Simulation summary

monoclinic Sb3AsS6 (P21/m), 2D form, 2-layer slab / rVV10 / mean distance to the nearest neighbour 2.486 Å / height between the outermost atoms 22.71 Å / mean spacing of the layers 11.15 Å
tetragonal In3AlP4 (I-42m), neutral Al_{i} defect, 32-atom supercell, referenced to the pure elements / HSE06 (remark: doubtful: it includes the strain energy of another functional's geometry) / formation energy 4.0 eV
BaAl2Si2 (I4/mmm), (101) surface, 4.0 Å film / PBEsol / mean distance to the nearest neighbour 2.658 Å / distance between the film's outermost nuclei 2.846 Å / shortest distance between two atoms 2.508 Å
orthorhombic Ca2Zn3Ga4Si (C222), Cd_{Ga} defect (site 3 of 3), substitution level 1/12 / r2SCAN / density of states within about 0.4 eV of the Fermi level 0.241 states/eV per atom
orthorhombic NiSi (nickel monosilicide) (Pmmn) / PBEsol / density of states within about 0.4 eV of the Fermi level 0.280 states/eV per atom / shear modulus (Hill average) 78.19 GPa / Young's modulus (Hill average) 206.1 GPa / Poisson's ratio (Hill average) 0.318 / longitudinal speed of sound in a polycrystal 6.778 km/s / transverse speed of sound in a polycrystal 3.502 km/s [observed: NiSi (Pnma): Young's modulus 132 GPa (average in polycrystalline thin film)]
rhombohedral Ba2BiTaO6 (R-3), In_{Bi} defect, substitution level 1/4 / HSE06 / theoretical widest gap near the Fermi level 3.639 eV / theoretical gap between filled and empty levels 3.639 eV [observed: Ba2BiTaO6 (R-3): band gap 3.2 eV (film, 40 nm, optical absorption)]
rhombohedral Sr2AsI (11-20) (R-3m), slab thickness = 18.2 Å / EV93 / ionization potential 3.2 eV
rhombohedral Ca2Pd3Sn2 (R3m) / r2SCAN / lattice constant a 4.728 Å / lattice constant c 23.16 Å
tetragonal Ir4MgZnAl2 (I4/mmm) / MACE-MPA-0 (machine-learned potential) / volume 14 Å³ per atom
rhombohedral Mg5Y (R32), neutral Mg_{Y} defect, 24-atom supercell, Mg-rich conditions / LAK (remark: doubtful: it includes the strain energy of another functional's geometry) / formation energy 0.1 eV
orthorhombic Ag2HgGeS2Se2 (110) (Fmm2), slab thickness = 5.8 Å / HSE06 / surface energy 0.4 J/m²
hexagonal La3CSb (P63/mmc), Pb_{Sb} defect, substitution level 1/6 / HSE06 / density of states within about 0.4 eV of the Fermi level 0.702 states/eV per atom
trigonal Ag5Bi2O6 (P-31m), Mn_{Ag} defect (3-fold site), substitution level 1/15 / PBEsol / density of states within about 0.4 eV of the Fermi level 0.150 states/eV per atom / spin polarisation near the Fermi level -10.91 % / net spin moment of the cell 2.992 μB
trigonal WMo2S3Se3 (P3m1), neutral S_{Mo} defect (next to 3 S and 3 Se), 36 atoms/cell / rVV10 (remark: doubtful) / net spin moment of the cell 0.500 μB / largest spin moment on one atom 0.085 μB
Ru2CoAl3 (P4/mmm), (101) surface, 11.1 Å film / r2SCAN / theoretical band gap 0.0 eV
Yb2NbAsO8 (I-4m2) / TPSS / hole mass (harmonic mean over directions) 7.525 m_e